Nb$_{5}$Se$_{4}$ [I4/m, #87], biaxial ε$_{∥}$ = +2%, (110) plane by HSE06 → electronic density of states near the Fermi level (within about 0.2 eV) 0.393 states/eV per atom
GaAl$_{2}$Te$_{3}$ [C2/m, #12] by PET-OMAD-S+D3(BJ) (machine-learned potential) → lowest ω$_{opt}$(Γ) (< 0 if imaginary) 39.87 1/cm
B$_{3}$N$_{2}$P [Fmm2, #42] by r2SCAN+D3(BJ) → a-axis lattice constant 2.704 Å, lattice parameter b 7.099 Å, lattice parameter c 14.40 Å, density ρ 2.197 g/cc, mean nearest-neighbour distance 1.509 Å, smallest first-neighbour distance of phosphorus 1.747 Å
GeSe [P6$_{3}$/mmc, #194], at p = 0.5 GPa by r2SCAN → a-axis lattice constant 3.880 Å, lattice parameter c 6.919 Å, density ρ 5.582 g/cc, mean nearest-neighbour distance 2.830 Å, smallest first-neighbour distance of germanium 2.830 Å, largest Ge–ligand distance in the first coordination shell 2.830 Å; vs measured: GeSe (Pnma) at ambient pressure: density = 5.6 g/cm³
η-Sn$_{4}$Au [Ccce, #68], +1.2% [100] uniaxial strain by SevenNet-l3i5 (machine-learned potential) → atomic volume 26.4 Å^3/atom; vs measured: unstrained Sn4Au (Aea2): volume = 24.84 Å³/atom (diffraction)
Ag$_{2}$Nb [P6/mmm, #191] by PBEsol+DMFT → largest local d moment surviving at long times in the paramagnet 0.134 μB, largest instantaneous d-electron local moment 1.800 μB, QP mass enhancement 1.150
C$_{24}$H$_{10}$F$_{24}$N$_{10}$Ir$_{2}$ [P-1, #2] by HSE06 → theoretical direct band gap 4.299 eV
SnSTe [Aem2, #39] by r2SCAN+rVV10 → theoretical bandgap 0.00 eV
LuHBrI [P-3m1, #164] by MS-B86bl → orientationally averaged effective hole mass (harmonic average) 0.969 mₑ
Zn$_{2}$HgMg$_{2}$Se$_{5}$ [R3m, #160] by PBEsol → atomic volume 25.1 Å^3/atom
LaBaBS$_{4}$ [C2/m, #12] by PBEsol → orientationally averaged effective hole mass (harmonic average) 0.749 mₑ
Hf2ZnAl [P4/mmm] by r2SCAN+SOC → electronic density of states near the Fermi level (within about 0.2 eV) 0.770 states/eV per atom, average Fermi velocity 3.672 10⁵ m/s, energy relative to the Pmmm phase -4.02 meV per atom